Calculated properties

According to r2SCAN+rVV10, SnGe3S4 in Pm (-1.2% biaxial strain in the (001) plane) has a d<sub>max</sub> from Sn to its first coordination shell of 2.655 angstrom and a strain perpendicular to the (001) plane of 0.697 %. According to DFT (PBEsol), La<sub>2</sub>CN<sub>2</sub>O<sub>2</sub> in P-3m1, No. 164 has a G<sub>Hill</sub> of 23.39 GPa, a Hill-averaged Young's modulus of 65.37 GPa, a second-order elastic constant C<sub>11</sub> of 162.6 GPa, a second-order elastic constant C<sub>12</sub> of 77.66 GPa and a second-order elastic constant C<sub>13</sub> of 76.11 GPa. According to r2SCAN meta-GGA, YIrH<sub>6</sub> in R-3m, No. 166 has a formation energy per atom of -0.53 eV/atom. According to vdW-DF2, Ca<sub>2</sub>AuAg in Fm-3m, No. 225 has a D(E) averaged from about 0.2 eV below to about 0.2 eV above E<sub>F</sub> of 0.794 states/eV per atom, a Fermi-surface average of v<sub>F</sub> of 5.679 10⁵ m/s, a directionally averaged bare plasma frequency of 5.770 eV and a mean ρ<sub>0</sub> × λ over crystal directions of 10.24 10⁻¹⁶ Ω m². At the SevenNet-0 (machine-learned potential) level, orthorhombic B4 Ti1 Y1 in Immm shows a volume of 10.2 Å³/atom. According to DFT-LDA, O in Cmcm, No. 63 (at p = 1.5 GPa) (remark: without LO-TO splitting) has a top zone-centre optical mode of 1611 cm-1. According to AM05, Zr<sub>2</sub>RuZn in P4/mmm, No. 123 has a D(E) averaged from about 0.2 eV below to about 0.2 eV above E<sub>F</sub> of 0.482 states/eV per atom. At the WC level, Na<sub>2</sub>AlI<sub>3</sub> in Immm, No. 71 (remark: doubtful) shows a conduction-band effective mass of 0.32 mₑ. At the DFT (PBEsol) level, Zn<sub>3</sub>GaAlSe<sub>6</sub> in R3m, No. 160 shows an incompressibility of 57 GPa. According to SCAN, MgPb<sub>2</sub>SSe<sub>2</sub> in Cmc2<sub>1</sub>, No. 36 has a conduction-band effective mass of 0.22 mₑ. According to HISS, MnCo<sub>3</sub>Ga<sub>4</sub> in P4/mmm, No. 123 (uniaxial [001] strain of +3%) has a volume of 13.6 Å³/atom. At the DFT (PBEsol) level, NbTiSiGe<sub>3</sub> in C2, No. 5 shows a formation energy per atom of -0.51 eV/atom. At the SevenNet-0 (machine-learned potential) level, Hf<sub>4</sub>PtCu in P4/mmm, No. 123 (remark: without LO-TO splitting) shows a top zone-centre optical mode of 141 cm-1. According to HSE06 hybrid DFT, FePtAgNi<sub>5</sub> in P4/mmm, No. 123 has a theoretical band gap of 0.00 eV. According to r2SCAN+D3(BJ)-ATM+SOC, K<sub>2</sub>ScCl<sub>5</sub> in P4/mmm, No. 123 has a formation energy per atom of -2.39 eV/atom. According to TM, Sc6CoNi3Zn2 in I4mm (+1.6% biaxial strain in the (001) plane) has a D(E) averaged from about 0.4 eV below to about 0.4 eV above E<sub>F</sub> of 0.694 states/eV per atom. At the AM05 level, fcc Cu (uniaxial strain ∥ [001]: +2%, transverse dimensions constant) shows a product of resistivity and electron mean free path in the ab plane of 6.619 10⁻¹⁶ Ω m², a ρ × λ parallel to the c axis of 6.581 10⁻¹⁶ Ω m², an energy difference ΔE with respect to the unstrained lattice of 2.238 meV atom⁻¹ and a longitudinal stress in uniaxial tension (+) or compression (−) of 3.732 GPa. At the r2SCAN meta-GGA level, GdPdZn<sub>2</sub>Al in Imm2, No. 44 (remark: without LO-TO splitting) shows a top zone-centre optical mode of 275 cm-1. At the HSE06 hybrid DFT level, SrCd<sub>3</sub>O<sub>4</sub> in Pm-3m, No. 221 shows a volume of 14.0 Å³/atom. According to r2SCAN meta-GGA, L12 TiIr<sub>3</sub> ((111) biaxial strain, ε = +2%) has a volume of 14.7 Å³/atom. When unstrained TiIr3 (Pm-3m) is measured, the volume is 14.21 Å³/atom (diffraction). At the WC level, ZnTe in P6<sub>4</sub>22, No. 181 ((11-20) biaxial strain, ε = +1.2%) shows a theoretical band gap of 0.28 eV. Measurements on unstrained ZnTe (F-43m) find a band gap of 2.26 eV. According to MACE-MPA-0 (machine-learned potential), Hg6SSe2Te3 in Pm has a G<sub>Hill</sub> of 13.73 GPa, a Hill-averaged Young's modulus of 36.70 GPa, a VRH Poisson's ratio of 0.337, a longitudinal acoustic velocity (polycrystalline average) of 2.749 km s⁻¹, a transverse wave speed c<sub>T</sub> in a polycrystalline solid of 1.365 km s⁻¹ and a Θ<sub>D</sub> (elastic) of 141.7 K. According to HSE06 hybrid DFT, Li<sub>2</sub>O in P4<sub>2</sub>/mnm, No. 136 has a theoretical band gap of 5.12 eV. Experiment gives Li2O (Fm-3m) a band gap of 8.0 eV. At the DFT-LDA level, Mg<sub>2</sub>La<sub>2</sub>CuAgP<sub>4</sub> in Cm, No. 8 shows a hole effective mass m<sub>h</sub>* harmonically averaged over directions of 0.372 mₑ.